Be₃Mg₂CdSe₆ (C2, No. 5)
functional: DFT-PBEsol
hole mass (harmonic mean over directions): 0.393 m_e
shear modulus (Hill average): 26.09 GPa
Young's modulus (Hill average): 68.60 GPa
highest zone-centre vibration of the computed cell: 502.8 cm⁻¹
energy of mixing from BeMgSe2 and BeCdSe2 in the P-4m2 structure: -1.477 meV/atom
Poisson's ratio (Hill average): 0.315

CsRbHOCl (P1, No. 1), biaxially strained by -0.75% in the (001) plane
functional: HISS
volume: 27.6 Å³ per atom

LiAgGa₂S₄ (I4̄2m, No. 121), (001)-plane biaxial strain: +2.4%, cell clamped out of plane
functional: DFT-PBEsol
remark: without LO-TO splitting
highest zone-center phonon: 361 cm⁻¹

Ca₂Cu₂AsSb (P6̄m2, No. 187), biaxially strained by -1.2% in the (101̄0) plane
functional: MACE-MPA-0 (machine-learned potential)
remark: without LO-TO splitting
highest zone-center phonon: 224 cm⁻¹

LiSrSb (P6̄m2, No. 187)
functional: SevenNet-l3i5 (machine-learned potential)
lowest optical phonon at the zone centre (negative if imaginary): 67.75 cm⁻¹

Al₂O₃ (R3m, No. 160), biaxially strained by +1.5% in the (0001) plane
functional: DFT-r2SCAN
remark: without LO-TO splitting
highest zone-center phonon: 815 cm⁻¹
measured: unstrained Al2O3 (corundum, R-3c): highest zone-centre phonon = 751 cm⁻¹ (ceramic, Raman backscattering)

Zr₂S₄Br₃Cl (P1, No. 1)
functional: rVV10
bulk modulus: 24 GPa

ScAlCO (P6₃mc, No. 186)
functional: GLLB-SC
calculated smallest direct gap: 3.649 eV

RbKZn2F6 (Fm-3m)
functional: DFT-r2SCAN
electron effective mass: 0.45 electron masses

ScSb₂InO₆ (R3, No. 146)
functional: DFT-r2SCAN
remark: doubtful
volume: 15.3 Å³ per atom

Ni₅Sn (R32, No. 155)
functional: DFT-HSE06
calculated band gap: 0.00 eV

Hf2Mo3Pt (R-3m)
functional: DFT-PBEsol
formation energy: -0.35 eV per atom

Ti₂ZnIn (P4/mmm, No. 123)
functional: DFT-PBEsol
formation energy: -0.22 eV per atom

BaLa3 (P4/mmm)
functional: LAK
remark: doubtful: it includes the strain energy of another functional's geometry
formation energy: 0.12 eV per atom

CO₂ (C2, No. 5)
functional: SevenNet-l3i5 (machine-learned potential)
volume: 9.5 Å³ per atom
measured: CO2 (Pa-3): volume = 14.82 Å³/atom (150 K, diffraction)

wolframite-type ScTaO₄
functional: HSE12s
remark: without LO-TO splitting
highest zone-center phonon: 859 cm⁻¹

AuCu₂Sn (I4̄m2, No. 119)
functional: DFT-PBEsol
lowest optical phonon at the zone centre (negative if imaginary): 88.32 cm⁻¹
resistivity from phonons at 300 K (in the basal plane): 10.87 μΩ cm
resistivity from phonons at 300 K (along c): 14.03 μΩ cm
electron-phonon coupling constant λ: 0.428
electrons' mean free path at 300 K: 9.533 nm

ScInAuAl (Pmmm, No. 47)
functional: DFT-r2SCAN
remark: without LO-TO splitting
highest zone-center phonon: 285 cm⁻¹

CaLaRhPt (Amm2, No. 38), in the unit cell of CaLaRhNi
functional: DFT-HSE06
calculated band gap: 0.00 eV

vacancy-ordered double perovskite Cs2TeBr6 (Fm-3m)
functional: OFR2
calculated band gap: 1.97 eV
measured: optical gap = 2.68 eV (powder, UV-visible absorption)

TeAsBr (P3m1, No. 156), in the unit cell of TeAsCl
functional: DD-r2SCANH
calculated band gap: 1.31 eV

In4PAsN2 (P-42m)
functional: DFT-r2SCAN
remark: without LO-TO splitting
highest zone-center phonon: 447 cm⁻¹

ScMgAl (Imma)
functional: MS2
formation energy: -0.21 eV per atom

Mg₂Pb₃S₅ (R3̄m, No. 166), uniaxially strained by +2% along [11̄00]
functional: PBEsol0
calculated band gap: 1.22 eV